DFT results

With HISS, we obtain for Al2In3Sb6Ti (Pmm2, no. 25) a largest on-site spin moment of 1.041 μ_B. With N12-SX, we obtain for FeAuF6 (R-3) (+1.6% biaxial strain in the (10-10) plane) a largest on-site spin moment of 4.144 μ_B. Calculations on Br6Cs2MnPb (P-3m1, no. 164) with HSE yield a largest on-site spin moment of 4.675 μ_B. With r²SCAN, we obtain for F6MoNaTl2 (Fm-3m, no. 225) (under biaxial strain of +2% in the (111) plane, other dimensions fixed) a largest on-site spin moment of 1.980 μ_B, a strain energy of 4.110 meV atom⁻¹ and a ⟨σ∥⟩ (tension positive) of 1.953 GPa. As measured, unstrained HoCo3B2 (phase not stated) has an ordered moment of 5.08 μB (for Ho, 4.5 K, neutron diffraction). Calculations on HoCo3B2 (P6/mmm) (+3% uniaxial strain along [11-20]) with HSE yield a largest on-site spin moment of 3.961 μ_B. With BEEF-vdW, we obtain for AgAlNi2O4 (I-42m, no. 121) a largest on-site spin moment of 1.519 μ_B. With HSE03, we obtain for WTiS3Te (P3m1) a largest on-site spin moment of 0.054 μ_B. Calculations on Gd2O3 (C2/m, no. 12) (lattice fixed to that of In2O3) with GGA-PBEsol yield a largest on-site spin moment of 6.803 μ_B. Experiment gives unstrained MoNiO4 (C2/m) an ordered moment of 1.62 μB (for Ni, 1.5 K, neutron powder diffraction). Calculations on wolframite-type MoNiO4 (ε_[100] = +2.4%, uniaxial) with r2SCAN+rVV10 (remark: not the ground state) yield a largest on-site spin moment of 1.677 μ_B. With SCAN, we obtain for LaFeF6 (Fm-3m) (-0.8% biaxial strain in the (110) plane) a largest on-site spin moment of 4.306 μ_B. In the lab, Ni2O4Si (Pnma) shows an ordered moment of 2.08 μB (for Ni, the larger of two sites' moments, at 2 K, by neutron diffraction, on a powder). With optB88-vdW, we obtain for γ-Ni2O4Si (biaxial ε∥ = +1.6%, (110) plane) a largest on-site spin moment of 1.564 μ_B. Calculations on ordered MoIn0.5Ga0.5O4 (Imm2, no. 44) with HSE yield a largest on-site spin moment of 0.692 μ_B and a MoGaO4–MoInO4 mixing energy (I41md endmembers as reference) of 25.67 meV atom⁻¹. With LDA, we obtain for MgVO3 (Cmcm) (+0.8% biaxial strain in the (100) plane) a largest on-site spin moment of 1.106 μ_B. Calculations on Mg2Mn2SeTe3 (P-4m2) (on the lattice of Mg2Zn2SeTe3) with GGA-PBEsol yield a largest on-site spin moment of 4.305 μ_B. With B3LYP, we obtain for MoVSe4 (P-6m2) a largest on-site spin moment of 1.188 μ_B. With rev-vdW-DF2+SOC, we obtain for Mn2S4Sn (Cmmm, no. 65) a largest on-site spin moment of 4.159 μ_B and a largest single-atom μ_orb (magnitude) of 0.007 μ_B.